First-principles data

orthorhombic WRu4Ir [No. 38], -1.2% uniaxial strain along [100] by PBE → near-Fermi-level density of states (DOS, window half-width ≈ 0.2 eV) 0.820 states/eV per atom
rhombohedral ordered LiCa2Hg0.5Cd0.5 [No. 166] by PBE+D3 → near-Fermi-level density of states (DOS, window half-width ≈ 0.2 eV) 0.943 states/eV per atom
cubic ordered Ge0.125Si0.875 [No. 215], -1.5% biaxial strain in the (001) plane by GW (G₀W₀@PBE) → calculated electronic band gap 0.72 eV
rhombohedral HfWC2 [No. 166], -2% uniaxial strain along [1-100] by PBE → near-Fermi-level density of states (DOS, window half-width ≈ 0.2 eV) 0.275 states/eV per atom, average vF 6.148 10⁵ m/s, ΔE vs. the undeformed cell 7.032 meV atom⁻¹, uniaxial tensile stress (negative in compression) -9.872 GPa
trigonal Au2CuInSn [No. 156], -3% biaxial strain in the (11-20) plane by revPBE → near-Fermi-level density of states (DOS, window half-width ≈ 0.2 eV) 0.290 states/eV per atom
orthorhombic ordered Ta0.5Nb0.5As0.5P0.5 [No. 44], -0.8% uniaxial strain along [010] by r2SCAN → d_max from Ta to its first coordination shell 2.613 Å, average strain perpendicular to the loading direction 0.277 %
L12 Fe3Pt [Pm-3m] by PBE → near-Fermi-level density of states (DOS, window half-width ≈ 0.2 eV) 1.128 states/eV per atom, spin polarization around the Fermi energy -37.96 %, maximum site-projected spin moment 2.598 μ_B; vs experimental value: ordered moment 2.7 μB (for Fe)
CuPt-ordered Ga2AsSb [R3m] by PBEsol (remark: doubtful) → near-Fermi-level density of states (DOS, window half-width ≈ 0.2 eV) 0.025 states/eV per atom
monoclinic titanium orthosilicate [No. 3], -2.4% uniaxial strain along [010] by SCAN → CBM effective mass 1.90 m0
NaCl-type scandium monosulfide, +0.75% biaxial strain in the (110) plane by PBEsol → lowest Γ-point phonon frequency excluding acoustic modes (imaginary reported as negative) 309.4 cm^-1
orthorhombic trinickel boride [No. 62] by LDA → near-Fermi-level density of states (DOS, window half-width ≈ 0.4 eV) 0.828 states/eV per atom
Sr2ZrTiO6 [P4/mmm] by MACE-MPA-0 (machine-learned potential) → formation energy from the elements -3.30 eV per atom